Calculated properties

cesium hexafluoroiodate(V) (CsIF6) in R-3 by mBJ -> computed VBM–CBM gap 4.80 eV
Co3Sc2Zr in P4/mmm by GGA-PBEsol -> computed VBM–CBM gap 0.00 eV
211 MAX phase AlCHf2, keeping the Hf2GaC lattice by GGA-PBEsol -> computed VBM–CBM gap 0.00 eV
Ag2CdGeS4 in I-42m by HSE06 -> computed VBM–CBM gap 1.68 eV; vs measured: Ag2CdGeS4 (orthorhombic): band gap 2.32 eV
InIrRuTi in F-43m by r²SCAN -> computed VBM–CBM gap 0.00 eV
GaInO3 in Cmc2_1 by AK13 -> computed VBM–CBM gap 2.97 eV; vs measured: GaInO3 (β-Ga2O3 type, C2/m): band gap 3.3 eV (approximate)
CeIrSi3 in I4mm, keeping the LuIrSi3 lattice by r²SCAN -> computed VBM–CBM gap 0.00 eV; vs measured: unstrained CeIrSi3 (I4mm): band gap 0 eV (a metal, no gap)
NaO2Rb in Imm2 by LDA -> computed VBM–CBM gap 1.79 eV
cubic perovskite SrFeO3 in Pm-3m, +3% biaxial strain in the (110) plane, other dimensions held by rVV10 -> computed VBM–CBM gap 0.00 eV; vs measured: SrFeO3 (Pm-3m): band gap 0.0 eV (film, ellipsometry)
AgFe4Pd6Zn in I4/mmm by HSE06 (remark: doubtful: the cell isn't fully relaxed) -> computed VBM–CBM gap 0.00 eV
Sn5SSe3Te in I4mm by HISS -> computed VBM–CBM gap 0.31 eV
CdPb5Se6 in C2/m by mBEEF -> computed VBM–CBM gap 1.13 eV